Computed values

In the lab, IrGe (Pnma) shows a formation enthalpy of -66.2 kJ/mol (by direct synthesis calorimetry). According to vdW-DF-cx, orthorhombic IrGe (Pnma, #62) has a ΔE_f of -0.31 eV atom⁻¹.

According to BEEF-vdW, hexagonal Sn3Hf5 (P6_3/mcm, #193) has a ΔE_f of -0.32 eV atom⁻¹.

Experimentally, CuBr (F-43m) has a formation enthalpy of -0.5421 eV/atom (298 K). At the r2SCAN+rVV10 level, zinc-blende copper monobromide shows a ΔE_f of -0.30 eV atom⁻¹.

At the r2SCAN+rVV10 level, tetragonal Ti10SrBa9O30 (P4, #75) shows a ΔE_f of -3.49 eV atom⁻¹.